Calculated properties

GaLi₃Ca₂ (space group Cm, #8), at the lattice parameters of Ca₂Au₃Ga by r2SCAN+SOC → electronic density of states near the Fermi level (within about 0.2 eV) 0.612 states/eV per atom
In2Ga2BN5 (space group I-4m2) by DFT (PBEsol) → lowest zone-center optical phonon frequency (negative if imaginary) -262.0 1/cm
Zn₄RhIrSi₂ (space group P-6m2, #187) by r2SCAN meta-GGA → V/N 14.6 Å³/atom
In₂Au (space group P4/nmm, #129) by DFT (PBEsol) → ρ_0λ along c 10.13 10⁻¹⁶ Ω m²
AlSrNaH₆ (space group F-43m, #216), strained +3% in shear between [001] and [110] by r2SCAN meta-GGA (remark: without LO-TO splitting) → ω_max(Γ) 1585 1/cm
Al₅As₃Se₃ (space group Pmm2, #25) by HSE06 hybrid DFT → V/N 24.2 Å³/atom
Cu2CoSiSe2Te2 (space group C2) by r2SCAN meta-GGA (remark: not the ground state) → crystallographic density D_x 5.590 g/cc, mean NN distance 2.416 Å, a 12.69 Å, lattice parameter b 5.725 Å, c lattice constant 5.706 Å, ∠(a, c) of the conventional cell 116.0 degrees
Hf₃CN₂ (space group Immm, #71) by HISS+SOC → electronic density of states near the Fermi level (within about 0.2 eV) 0.198 states/eV per atom
PtN2 (space group Pa-3), +2.4% biaxial strain in the (001) plane, other dimensions held by DFT (PBEsol) (remark: without LO-TO splitting) → ω_max(Γ) 874 1/cm; vs lab value: unstrained PtN2 (Pa-3): highest zone-centre phonon = 891 cm⁻¹ (Raman)
BaSr2Sc4O9 (space group R-3m) by rigid-ion Morse (force field) → G_VRH 67.85 GPa, modulus of elasticity (Hill average) 173.6 GPa, C11 232.5 GPa, C12 83.81 GPa, C13 67.39 GPa, C33 279.6 GPa
PtBaH₄ (space group Immm, #71) by DFT-LDA → electron band mass 0.29 m_e
RuCrTiTa (space group P4mm, #99) by r2SCAN meta-GGA → net magnetization 0.19 μ_B/atom
PtSeS (space group P2/m, #10) by HSE06 hybrid DFT → theoretical electronic band gap 0.93 eV
Cu₂Cd₂Ca₃As₄ (space group P-3m1, #164), -2.25% (11-20) biaxial strain by GAM (remark: without LO-TO splitting) → ω_max(Γ) 210 1/cm
Ti₂HfZn₃N₆ (space group C2/m, #12) by WC (remark: doubtful: it includes the strain energy of another functional's geometry) → E_form -0.87 eV atom⁻¹
Cs₂O₈IBr (space group I-4m2, #119) by DFT-LDA (remark: doubtful: the cell and its end members may not have kept one structure) → formation energy referenced to the I41/amd phases of CsO₄Br and CsO₄I 4.163 meV per atom
BiNbO₄ (bismuth orthoniobate) (space group Cmc2₁, #36), (001) biaxial strain, ε_∥ = +2%, ε_⊥ = 0 by HSE06 hybrid DFT → theoretical electronic band gap 3.58 eV; vs lab value: unstrained BiNbO4 (phase not stated): band gap = 2.6 eV
Zn₅LaP (space group P4/mmm, #123) by DFT (PBEsol) → electronic density of states near the Fermi level (within about 0.2 eV) 0.645 states/eV per atom, C11 78.46 GPa, C12 59.05 GPa, C13 45.36 GPa, C33 99.94 GPa, C44 -5.07 GPa
YScAg4 (space group C2/m), +1.5% biaxial strain in the (010) plane, other dimensions held by SevenNet-0 (machine-learned potential) → E(ε) − E(0) 4.456 meV per atom, mean in-plane stress (negative in compression) 2.214 GPa
Ir₃Fe (space group P4/mmm, #123), +2.25% (001) biaxial strain by DFT (PBEsol) → net magnetization 0.00 μ_B/atom
NiY₂Ge (space group Amm2, #38) by r2SCAN meta-GGA → crystallographic density D_x 5.920 g/cc, mean NN distance 2.752 Å, a 4.107 Å, lattice parameter b 3.942 Å, c lattice constant 10.71 Å, mean distance between the nickel site and the 9 closest atoms 2.885 Å
AuPt₂Sc₃ (space group P4/mmm, #123) by r2SCAN meta-GGA → electronic density of states near the Fermi level (within about 0.2 eV) 0.564 states/eV per atom
ZnHfS2O (space group Cc) by DFT-LDA → transverse elastic wave velocity in the polycrystal 2.637 km/s, Debye temperature (elastic) 346.2 K
Ba2SrCaSb2 (space group P-4m2) by PET-MAD-S 1.6 (machine-learned potential) → G_VRH 17.87 GPa, modulus of elasticity (Hill average) 44.52 GPa, C11 47.92 GPa, C12 17.45 GPa, C13 17.36 GPa, C33 64.50 GPa
La3Ga2 (space group I4/mmm), +3% biaxial strain in the (001) plane, other dimensions held by WC → electronic density of states near the Fermi level (within about 0.2 eV) 1.225 states/eV per atom, E(ε) − E(0) 17.89 meV per atom, mean in-plane stress (negative in compression) 2.883 GPa
SnSrP₂O₈ (space group P-3, #147) by SevenNet-l3i5 (machine-learned potential) → lowest zone-center optical phonon frequency (negative if imaginary) 38.89 1/cm
Sr₂SeS₂ (space group C2/m, #12), at the lattice parameters of Ba₂SeS₂ by r2SCAN meta-GGA (remark: without LO-TO splitting) → ω_max(Γ) 220 1/cm
TaGe₂ (tantalum digermanide) (space group P6₂22, #180), strained +2.25% in shear between [0001] and [1-100] by EV93 → electronic density of states near the Fermi level (within about 0.2 eV) 0.369 states/eV per atom
Rh₂TaMg (space group I4/mmm, #139) by HSE06 hybrid DFT → theoretical electronic band gap 0.00 eV
ScHfMo4 (space group F-43m) by PET-MAD-S 1.6 (machine-learned potential) → polycrystalline longitudinal sound velocity 4.996 km/s, transverse elastic wave velocity in the polycrystal 2.620 km/s, Debye temperature (elastic) 332.4 K
K2GaAlO4 (space group I-4) by DFT (PBEsol) → lowest zone-center optical phonon frequency (negative if imaginary) 98.39 1/cm
Al₂CuAg (space group I-4m2, #119) by DFT (PBEsol) → room-temperature resistivity 8.8 uOhm cm